Calculated properties

Ti3AuN2 (P63/mmc, No. 194) by HSE06 → calculated band gap Eg 0.00 eV
BaSbH (R3m, No. 160) by PBEsol on HSE06 bands + SOC → electron mobility averaged over all directions at 300 K 57.79 cm²/(V s), mobility of electrons within the basal plane at T = 300 K 52.46 cm²/(V s), c-axis component of the electron mobility tensor at 300 K 68.45 cm²/(V s), one-third of the trace of the hole mobility tensor at 300 K 179.6 cm²/(V s), μh (⊥ c, 300 K) 197.7 cm²/(V s), 300 K hole mobility along the crystallographic c axis 143.3 cm²/(V s)
Ca2CuO3 (Immm, No. 71), -2% strain applied along the [100] axis by PET-OMat-S (machine-learned potential) (remark: without LO-TO splitting) → maximum zone-center phonon frequency (no LO-TO splitting) 622 cm⁻¹; vs lab value: unstrained Ca2CuO3 (Immm): highest zone-centre phonon = 670 cm⁻¹ (powder, FTIR transmission)
V2O (P-3m1) by HSE06 → ΔHf -1.28 eV per atom; vs lab value: V2O (monoclinic): formation enthalpy = -458 kJ/mol (298 K)
MgBeCd4Se2Te4 (C2, No. 5), +1% strain applied along the [010] axis by r2SCAN (remark: without LO-TO splitting) → maximum zone-center phonon frequency (no LO-TO splitting) 404 cm⁻¹
ordered Sn0.5Ge0.5TiO3 (Pm, No. 6) by LDA (remark: doubtful) → conduction-band effective mass 2.37 m_0
Nb2Pt (I4/mcm, No. 140) by HSE12 (remark: without LO-TO splitting) → maximum zone-center phonon frequency (no LO-TO splitting) 278 cm⁻¹
LiYPtSi (F-43m, No. 216) by PET-OMat-S+D3(BJ) (machine-learned potential) → vL (polycrystal) 4.630 km s⁻¹, transverse acoustic velocity vT in polycrystalline form 2.272 km s⁻¹, Debye temperature from elastic constants 300.7 K